DFT results

Task: estimate the MACE-MPA-0 (machine-learned potential) result for the (11-20) surface of PtNiAl3 in P3m1 (4.2 Å film).
Answer: surface energy γ 1.4 J/m2

Task: estimate the revPBE result for a (010)-oriented surface of ordered PtGe0.5Si0.5 in Pmc2_1, no. 26 (film thickness 11.9 Å).
Answer: computed band gap 0.0 eV

Q: What does PBE give for a (010)-oriented surface of TiNbSi4 (titanium niobium silicide) in P2_1/m, no. 11 (film thickness 5.4 Å)?
A: The workfunction is 4.6 eV.

Q: What does rev-vdW-DF2 give for SnSi5C6 in P3m1, no. 156 (remark: doubtful: it includes the strain energy of another functional's geometry)?
A: The E_form is 0.0 eV/atom.

Task: estimate the SCAN result for a neutral Al_As center (site 1 of 2) in ordered In0.2Al0.8P0.6As0.4 in Cm, no. 8 (30-atom simulation cell, with respect to the elemental phases) (remark: doubtful: it includes the strain energy of another functional's geometry).
Answer: formation energy E_f 4.1 eV

Task: estimate the PBEsol result for a Cr_Fe center in V-Mn-Fe compound V2MnFe in P4/mmm, no. 123 (25% Cr-doped).
Answer: average DOS within approximately ±0.4 eV of the Fermi level 0.773 states/eV per atom, near-E_F spin polarization 7.67 %, net magnetic moment of the simulation cell (spin only) 0.383 Bohr magnetons and largest on-site spin moment 0.281 Bohr magnetons

Task: estimate the LDA result for ordered Ge0.4Si0.6 in C2/m, no. 12.
Answer: computed lowest direct band-gap energy E_dir 0.828 eV

Q: What does HSE06+D3(BJ) give for a (0001)-oriented surface of alpha-quartz SiO2 in P3_121, no. 152 (film thickness 9.1 Å)?
A: The computed band gap is 5.5 eV.
Measurements on bulk SiO2 (α-quartz, P3121) find a band gap of 8.9 eV.

Q: What does PBE give for InGaAlP3 (indium gallium aluminum phosphide) in Cm, no. 8?
A: The mean atomic volume is 23 Å³ per atom.

Q: What does PBE give for the Mg-In-Al-Sn compound Mg16In2Al3Sn3 in P1, no. 1 (widely separated impurity pair)?
A: The minimum In–In separation is 5.106 Å.

Q: What does PBE give for a (001)-oriented surface of Ta2NbC3 (tantalum niobium carbide) in I4/mmm, no. 139 (film thickness 20.0 Å)?
A: The average DOS within approximately ±0.2 eV of the Fermi level is 0.295 states/eV per atom.

Q: What does PET-OMat-S+D3(BJ) (machine-learned potential) give for a sheet of HfZr2Se6 in R-3 (2 layers)?
A: The cleavage energy is 0.5 J/m2.

Task: estimate the WC result for the (100) surface of PVO4 in I-4 (10.5 Å film).
Answer: net magnetic moment μ 0.3 μB/atom

Task: estimate the PET-OMat-S (machine-learned potential) result for a neutral Nb_Te center (next to 3 W) in NbWTe4 (niobium tungsten telluride) in P-6m2, no. 187 (24-atom simulation cell, with respect to the elemental phases) (remark: doubtful: it includes the strain energy of another functional's geometry).
Answer: formation energy E_f 2.9 eV

Q: What does MACE-MPA-0+D3(BJ) (machine-learned potential) give for HfTi2SnO8 (hafnium titanium tin oxide) in Imm2, no. 44?
A: The G_VRH is 93.50 GPa, the VRH Young's modulus is 243.7 GPa, the maximum zone-centre phonon frequency ω_max of the modelled cell is 778.2 cm-1, the formation energy referenced to the Immm phases of HfTi3O8 and HfSn3O8 is 15.24 meV atom⁻¹, the isotropic Poisson ratio (VRH) is 0.303 and the longitudinal wave speed c_L in a polycrystal is 7.263 km/s.

Task: estimate the r2SCAN result for ordered Na0.5Li0.5AlO2 in C2/m, no. 12.
Answer: electron effective mass m* 0.45 m_e

Task: estimate the optB86b-vdW result for the (111) surface of W in Im-3m (5.5 Å film).
Answer: workfunction 4.4 eV
Measurements on it find a work function of 4.49 eV (bcc, (111) face, mean of 11 values, field emission).

Task: estimate the PBE result for a (010) surface slab of CaSb2 (calcium antimonide) (roughly 9 Å in thickness, outermost Ca sites occupied by Cd).
Answer: avg. NN distance r_NN 2.935 Å, out-of-plane distance between the outermost atoms 7.125 Å and separation between a replacement atom and the closest atom in the rest of the thin film 2.839 Å

Q: What does PBE0@PBE give for beta-Ga2O3 in C2/m, no. 12?
A: The computed lowest direct band-gap energy E_dir is 4.749 eV.
In experiments on it, the smallest direct gap is 4.9 eV (β, ARPES).

Q: What does PBE give for Fe2CoAu in Pmmm?
A: The mean atomic volume is 13 Å³ per atom.

Task: estimate the HSE03 result for a (100)-oriented surface of wurtzite-derived MgGeN2 (film thickness 8.3 Å).
Answer: computed band gap 2.3 eV
In experiments on MgGeN2 (Pna21), the band gap is 4.28 eV (film, optical transmittance).

Q: What does PBEsol give for a (11-20) surface slab of ordered Ga0.5Al0.5P (approximately 8 Å thick, {110} in cubic notation)?
A: The computed band gap is 1.2 eV.

Q: What does PBE give for a (110)-oriented surface of cubic ZnTe (film thickness 12.9 Å) (remark: doubtful: it includes the strain energy of another functional's geometry)?
A: The surface energy γ is 0.2 J/m2.
In experiments on it, the surface energy is 0.56 J/m² ((110) face, fracture energy, fracture experiments).

Q: What does PBEsol give for a (110)-oriented surface of Fe-Co-Ga compound Fe2Co3Ga in P4/mmm, no. 123 (film thickness 4.0 Å)?
A: The near-E_F spin polarization is -62.97 % and the largest on-site spin moment is 2.742 Bohr magnetons.

Q: What does LDA give for 3R-WS2 in R3m, no. 160?
A: The computed largest gap near E_F is 0.999 eV and the computed occupied-unoccupied gap is 0.999 eV.
Experiment gives WS2 (R3m) an optical gap of 2.07 eV (3R).

Q: What does PBE give for a (100)-oriented surface of C54 TiSi2 (film thickness 7.2 Å)?
A: The computed band gap is 0.0 eV.
Experiment gives bulk TiSi2 (face-centred orthorhombic, Fddd) a band gap of 0 eV (a metal, no gap).

Q: What does PBE give for a (001) surface slab of ZrC (zirconium carbide) (roughly 9 Å in thickness, outermost Zr sites occupied by Ti)?
A: The avg. NN distance r_NN is 2.171 Å, the out-of-plane distance between the outermost atoms is 6.842 Å and the separation between a replacement atom and the closest atom in the rest of the thin film is 2.083 Å.

Task: estimate the r2SCAN result for a sheet of W3S4Se2 (remark: doubtful).
Answer: conduction band minimum below the vacuum level 4.1 eV

Task: estimate the LDA result for the (11-20) surface of CdZnTe2 in R3m (6.6 Å film).
Answer: E_vac − E_VBM 5.4 eV

Task: estimate the PBE result for a neutral O vacancy in rutile SnO2 in P42/mnm (24-atom cell).
Answer: computed largest gap near E_F 1.113 eV and computed occupied-unoccupied gap 1.113 eV
Measurements on SnO2 (P42/mnm) find a band gap of 3.6 eV (n-type).

Task: estimate the LDA result for a (10-10)-oriented surface of HfN (hafnium nitride) in P6_3/mmc, no. 194 (film thickness 5.5 Å) (remark: doubtful: it includes the strain energy of another functional's geometry).
Answer: surface energy γ 2.4 J/m2

Task: estimate the MACE-MPA-0 (machine-learned potential) result for MgScGaO4 (magnesium scandium gallium oxide) in R3m, no. 160.
Answer: mean atomic volume 12 Å³ per atom